Calculated properties

crystal, space group, case, theory, remark, result, experimental value
α-LiAlO2, R-3m, at 6 GPa, LDA (VWN), -, orientationally averaged effective hole mass (harmonic average) 1.674 m0, -
MnB₂, "P6/mmm, No. 191", +1.5% (0001) biaxial strain, DFT-PBEsol, -, net spin moment 0.0 μ_B/atom, "unstrained MnB2 (AlB2 type, P6/mmm): saturation moment per atom = 0.0833 μB (bulk magnetic measurements)"
Mn₄SnSiO₈, "I4̄m2, No. 119", -, PBE+U, -, a 6.186 Å; unit-cell parameter c 8.695 Å, -
AlCu, "P3m1, No. 156", -, EAM (force field), doubtful: it relaxed to a cell whose proportions differ from the given one's by over 8%, V/N 14 A^3/atom, AlCu (C2/m): volume = 14.03 Å³/atom (diffraction)
B₆N₅Sb, "Cm, No. 8", -, rev-vdW-DF2, -, V/N 12 A^3/atom, -
In₂GaAl₃N₆, "P3m1, No. 156", -, PBEsol+D3(BJ), -, electron band mass 0.17 m0, -
CdCl2-type NiCl2, R-3m, at 3 GPa, rev-vdW-DF2, -, maximum site-projected spin moment 1.409 Bohr magnetons, "NiCl2 (CdCl2 type, R-3m) at ambient pressure: ordered moment = 2.11 μB (for Ni)"
GaAs, -, free-standing 2D crystal, DFT-PBEsol, doubtful, density of states within about 0.2 eV of the Fermi energy 0.113 states/eV per atom, -
GeSi₇, "I4̄2m, No. 121", -, DFT (r2SCAN), -, Debye temperature derived from elastic moduli 599.9 K, -
TiAlO3, R3c, -, DFT-PBEsol, -, density of states within about 0.4 eV of the Fermi energy 0.497 states/eV per atom; DOS spin polarization near E_F 91.69 %; maximum site-projected spin moment 0.876 Bohr magnetons, -
SrLa2P2Cl2, Cc, +0.5% biaxial strain in the (001) plane, DFT-PBEsol, -, V/N 26 A^3/atom, -
MoSSe, -, free-standing 2D crystal, HSE06@PBE, doubtful, electron affinity (EA) 3.1 eV, -
Cd₃Pb₃Se₂Te₄, "P3m1, No. 156", -, DFT-PBE, -, electron band mass 0.34 m0, -
GaAl₂BN₄, "Pm, No. 6", -, DFT-PBE, -, electron band mass 0.33 m0, -
SiGe, Pmna, +3% shear strain between [100] and [010], B3PW91, "doubtful: the k-points may have missed a band edge, or a crossing of bands", computed band gap E_g 1.4 eV, "Si0.5Ge0.5 (alloy, amorphous): optical gap = 1.45 eV (film, hydrogenated a-Si,Ge:H, about 50 at.% Ge, glow discharge, Tauc plot)"
Sc₂Al₂C₂Ge, "R3m, No. 160", -, SevenNet-0 (machine-learned potential), without LO-TO splitting, top zone-centre optical mode 662 cm⁻¹, -